When rhombohedral MnFeO₃ in R3c (pressure: 3 GPa) is calculated with PET-OMat-S (machine-learned potential), the volume per atom is 10 Å³/atom.
We ran DFT (LDA) on hexagonal NbWS₄ in P6̄m2 and found that its volume per atom is 18 Å³/atom.
We ran GFN1-xTB (tight binding) on rhombohedral CoNiSi₄ in R3̄m and found that its volume per atom is 14 Å³/atom.
When orthorhombic HgSTe₄ in Pmmn (pressure: 3 GPa) is calculated with PET-MAD-S 1.6 (machine-learned potential), the volume per atom is 28 Å³/atom.
We ran SevenNet-0 (machine-learned potential) on fcc niobium metal and found that its volume per atom is 19 Å³/atom. As measured, Nb (Im-3m) has a volume of 17.98 Å³/atom (diffraction).
When orthorhombic PtNiSi₂ in Pmn2₁ (biaxially strained by +3% in the (010) plane) is calculated with MACE-MPA-0 (machine-learned potential), the volume per atom is 14 Å³/atom.
We ran MACE-MPA-0 (machine-learned potential) on cubic CuIn₅O₈ in F4̄3m (uniaxial strain ε = +0.5% along [001]) and found that its volume per atom is 14 Å³/atom.
When trigonal Mo₂SSe₂Te in P3m1 is calculated with PET-MAD-S 1.6+D3(BJ) (machine-learned potential), the volume per atom is 21 Å³/atom.
When orthorhombic Ru₂RhCo in Pmm2 (biaxially strained by +2% in the (001) plane) is calculated with PET-OMat-S (machine-learned potential), the volume per atom is 13 Å³/atom.
We ran DFT-PBEsol on tetragonal chromium mononitride in I4/mmm and found that its volume per atom is 8 Å³/atom. In the lab, CrN (Fm-3m) shows a volume of 8.92 Å³/atom (diffraction).
When tetragonal BaAl₂SnO₆ in P4/mmm (pressure: 4 GPa) is calculated with rigid-ion Morse (force field), the volume per atom is 11 Å³/atom.
When monoclinic PtNiGeSi in P2₁/m (biaxially strained by -2.25% in the (100) plane) is calculated with DFT-PBE, the volume per atom is 14 Å³/atom.